DFT results

cubic perovskite strontium titanate, Na in an interstitial position; the study of a defect (r2SCAN, against HSE06's band edges); defect's formation energy in mid-gap, under the growth that favours it 1.64 eV; interstitial's formation energy in mid-gap, from its element 1.64 eV
CuNb8Mo3O30(O2) (space group #1); DFT (r2SCAN); density 4.35 g/cm³; energy above competing phases 100 meV/atom; cohesive energy 6.06 eV/atom
δ-TaNi3; DFT (r2SCAN); density 12.36 g/cm³; energy above competing phases -68 meV/atom; cohesive energy 5.82 eV/atom; states at Fermi level 0.59 per eV per atom
HfTi4N6 (space group C2/m), (131) surface; DFT (r2SCAN); work function 3.38 eV
Sc7NbW12O48 (space group P1); DFT (r2SCAN); volume 18.4 Å³/atom
CuSi (space group #71), (017) surface plane; DFT (r2SCAN) (remark: perhaps lowered by a distortion); surface energy 0.97 J/m2
ordered HgTe0.8Se0.2 (space group #160); r2SCAN+rVV10; net moment 0.00 μB/atom
HgN3 (space group P21/c), (11-1) surface; r2SCAN+rVV10; surface energy 0.24 J/m2
MgTe (space group F-43m); DFT (r2SCAN); volume 33.8 Å³/atom; vs measured: MgTe (P63mc): volume = 33.00 Å³/atom (diffraction)
Cu2ZnSiTe2Se2 (space group #5), substitutional Sc impurity at the Si site; a hydrogen-like model (on r2SCAN's band mass) (remark: a hydrogen-like estimate); defect's acceptor level, above the valence-band top 0.05 eV; defect's deepest level, from the nearer band edge 0.05 eV
Ca3Cr2O7 (space group #36); DFT (r2SCAN); net moment 0.00 μB/atom
scheelite-type strontium molybdate (space group #88), (001) surface plane; DFT (r2SCAN); ionization energy 7.40 eV
ThNi2Si2 (space group #139); DFT-PBEsol; density 8.70 g/cm³; energy above competing phases 20 meV/atom; states at Fermi level 0.53 per eV per atom; vs measured: density = 8.49 g/cm³ (ThCr2Si2 type, X-ray density, X-ray diffraction)
Mg3ZnTe4 (space group P-43m), (100) surface; RPBE; adsorption energy of H by RPBE 1.49 eV
ordered Zr0.75Ti0.25As (space group #156); DFT (r2SCAN); shear modulus 72 GPa; Young's modulus 182 GPa
HfCuGe (space group #139), ion: Cu, by: vacancy, directions: 1; a learned potential (on structures that it relaxed and DFT didn't); migration barrier for Cu by vacancies along the easiest path, by a learned potential 0.93 eV
cubic double perovskite barium zinc tungstate; hybrid DFT (HSE06); complexity factor of the electrons in HSE06 3.3; electron mass in HSE06, in the lightest direction 1.59 mₑ; electron mass in HSE06, in the heaviest direction 1.59 mₑ; least vertical distance from the electrons' band to the next, near its edge, in HSE06 0.63 eV; assured complexity factor of the electrons in HSE06 3.3; assured density-of-states mass of the electrons in HSE06 3.50 mₑ
UFeB4 (space group #55), (211) surface plane; r2SCAN+rVV10; surface energy 2.70 J/m2
RuTaO4 (space group #109), (112) surface plane; DFT (r2SCAN); surface energy 1.60 J/m2
ordered Ba0.875Sr0.125TiO3 (space group #107), (110) surface plane; DFT (r2SCAN); surface energy 1.33 J/m2
Sr3Nb2O7 (space group #139), (100) surface plane; DFT (r2SCAN); work function 2.08 eV
copper metavanadate (space group #2); r2SCAN+U (remark: the magnetic order is undecided); net moment 0.11 μB/atom
HfZr2Si2 (space group #127); r2SCAN+rVV10; elongation of the equilibrium shape 1; flatness of the equilibrium shape 1.01; share of the equilibrium shape on its main form of face 34 %; mean surface energy of the equilibrium shape 2.33 J/m²; formation energy of a 5 nm particle -0.599 eV per atom; sphericity of the equilibrium shape 0.97
AuCd8In15Ge8As32 (space group #82), (101) surface plane; r2SCAN+rVV10; surface energy 0.79 J/m2
Y4As3Se (space group #139); r2SCAN+rVV10; volume 24.2 Å³/atom
RhAsPo (space group #198); r2SCAN+rVV10; volume 20.8 Å³/atom
chalcopyrite cadmium germanium arsenide (space group #122), elements: As and Ge; DFT (r2SCAN); energy of the cheapest swap of As and Ge 1.31 eV
Ca7CuPd8Te8O48 (space group P-1); r2SCANh; theoretical band gap 1.96 eV
HgIn4Se3 (space group #31), (010) surface plane; RPBE (remark: relaxed again to a volume 14% larger than its try's); adsorption energy of H by RPBE 0.59 eV
Ca2BiGaO6 (space group #14), element: O, face: (1 0 0); DFT (r2SCAN); energy of a vacancy of O in a face -0.42 eV
CsVOF4 (space group Pnma); G0W0@r2SCAN (with r2SCAN's spin-orbit coupling added); theoretical least direct gap by G0W0 with spin-orbit coupling 7.13 eV; theoretical excess of the least direct gap over the band gap by G0W0 with spin-orbit coupling 0.00 eV
α-copper(II) orthovanadate; r2SCAN+U; theoretical least direct gap 1.17 eV